| Formula | Symmetry | Case | Theory | Remark | Result | expt. |
|---|---|---|---|---|---|---|
| La$_2$NiO$_{12}$Sr$_2$W$_2$ | R$\bar{3}$m | - | PBEsol | - | enthalpy of formation -2.7 eV atom⁻¹ | - |
| Ba$_2$O$_9$SnSrZr$_2$ | P$\bar{3}$m1 | - | GW (G0W0 from r2SCAN) | - | calculated bandgap energy 5.7 eV | - |
| BaMgSr$_2$Te$_4$ | Imma | - | SevenNet-l3i5 (machine-learned potential) | - | S-wave velocity of the polycrystalline material 1.709 km s⁻¹; Debye temperature from elastic constants 170.7 K | - |
| C$_{12}$H$_4$Cl$_4$S$_4$ | P2$_1$/c | 2 GPa | r2SCAN+D3(BJ) | doubtful | directionally averaged hole effective mass (harmonic mean) 4.569 m₀ | - |
| CsF$_6$Re | R$\bar{3}$m | - | r2SCAN | - | cell parameter a 8.015 Å; length of lattice vector c 7.960 Å; mass per unit volume 4.873 g/cc; mean nearest-neighbor separation 2.052 Å | - |
| B$_4$InMn$_2$W | Pmmm | - | PBEsol | - | mean density of states in a window of roughly ±0.2 eV centred on E$_F$ 0.508 states/eV per atom; spin polarisation in the vicinity of the Fermi level -0.69 %; largest atomic spin magnetic moment 1.258 μ_B; magnetocrystalline anisotropy K per atom (K > 0 for an easy axis) 0.007 meV atom⁻¹; magneto-crystalline anisotropy energy (MAE) per volume (positive values favour an easy axis) 0.120 MJ/m³; orbital magnetic moment μ$_L$ of the most magnetic species 0.007 μ_B | - |
| Co$_2$Fe$_3$NiPt$_6$ | Amm2 | 1.5 GPa | PBEsol | - | volume per atom 13 Å³ per atom | - |
| Ge$_3$Si$_4$Sn | Cmm2 | - | PBEsol | - | volume per atom 23 Å³ per atom | - |
| polydymite (Ni$_3$S$_4$) | - | 12 GPa | r2SCAN | - | volume per atom 14 Å³ per atom | Ni3S4 (Fd-3m) at ambient pressure: volume 15.10 Å³/atom (diffraction) |
| orpiment (As$_2$S$_3$) | P2$_1$/c | - | PBE0 | - | calculated smallest direct gap 3.712 eV | As2S3 (phase not stated): smallest direct gap 2.9 eV (single crystal, optical absorption and reflectivity) |
| Ge$_2$Ni$_3$Ru$_3$Si$_2$ | Cm | +1% biaxial strain parallel to (010) | LDA | - | mean density of states in a window of roughly ±0.2 eV centred on E$_F$ 0.728 states/eV per atom | - |
| NpSn3 | Pm-3m | +1.5% biaxial strain in the (001) plane | PBEsol | - | mass per unit volume 10.20 g/cc; mean nearest-neighbor separation 3.229 Å; shortest Np–neighbor distance in the first coordination shell 3.229 Å; distance from neptunium to the furthest atom in its first coordination sphere 3.277 Å; strain component in the direction normal to (001) -1.511 % | - |
| AgIn$_2$Pt$_3$ | P4/mmm | - | r2SCAN | - | second-order elastic constant C$_{33}$ 189.2 GPa; second-order elastic constant C$_{44}$ 58.74 GPa; ν (Hill average) 0.439; speed of sound (longitudinal, polycrystalline) 3.566 km s⁻¹; S-wave velocity of the polycrystalline material 1.174 km s⁻¹; Debye temperature from elastic constants 154.2 K | - |
| Co$_3$GeSi | Cmcm | -2.4% biaxial strain parallel to (001) | PBEsol | doubtful | strain-induced change in total energy 14.70 meV atom⁻¹ | - |
| HfZn$_7$ | Fm$\bar{3}$m | - | PET-OMAD-S (machine-learned potential) | - | bulk modulus 99 GPa | - |
| Co$_2$FeMnNi$_4$ | Pmm2 | -1.5% biaxial strain parallel to (001) | MEAM (force field) | - | strain-induced change in total energy 4.280 meV atom⁻¹; average in-plane stress (tensile positive) -4.152 GPa | - |
| AlLaO$_6$P$_2$ | R$\bar{3}$m | - | PBEsol+D3(BJ) | - | calculated smallest direct gap 2.850 eV | - |
| Mo2GaC | P-6m2 | +2.25% shear strain between [1-100] and [11-20] | LAK | doubtful: the average over energy may be far from the value at the Fermi level itself, and can even change the other way | mean density of states in a window of roughly ±0.2 eV centred on E$_F$ 0.546 states/eV per atom | - |
| Au$_2$K$_2$Te$_4$Zr | C222 | ordered, space group C222, 100% unlike pairs | B1WC | - | calculated bandgap energy 1.7 eV | - |
| NbO$_6$Pb$_2$Sc | P4/mmm | - | TPSS | - | calculated bandgap energy 1.5 eV | NbO6Pb2Sc (alloy, Pm-3m): band gap 3.2 eV (optical absorption edge) |
| Ca$_3$O$_9$Sc$_4$ | R3 | - | SevenNet-0+D3(BJ) (machine-learned potential) | without LO-TO splitting | highest-frequency Γ mode without LO–TO splitting 697 1/cm | - |
| HfO$_3$ | Cmcm | - | TPSS | doubtful | directionally averaged hole effective mass (harmonic mean) 3.308 m₀ | - |
| AgSe | I4/m | uniaxial strain ∥ [001]: +1.2% | r2SCAN | - | cell parameter a 8.684 Å; length of lattice vector c 5.292 Å; mass per unit volume 6.220 g/cc; mean nearest-neighbor separation 2.546 Å; shortest Ag–neighbor distance in the first coordination shell 2.546 Å; distance from silver to the furthest atom in its first coordination sphere 2.692 Å | - |
| C$_6$H$_6$In$_2$I$_2$Se$_4$ | P$\bar{1}$ | 1 GPa | r2SCAN+D3(BJ) | - | volume per atom 18 Å³ per atom | - |